First-principles data

Cs2SnPbSe6 (space group P1) by PET-OMAD-S (machine-learned potential) => volume 35.1 Å³/atom
Sc2GeTe (space group R3m) by PET-OMAD-S (machine-learned potential) => volume 22.7 Å³/atom
hexagonal AuCs3O (space group No. 194) by SevenNet-l3i5+D3(BJ) (machine-learned potential) => volume 36.4 Å³/atom; vs experiment: volume 37.49 Å³/atom (diffraction)
rhombohedral Ag5Al2 (space group No. 166) by EAM (force field) => volume 16.8 Å³/atom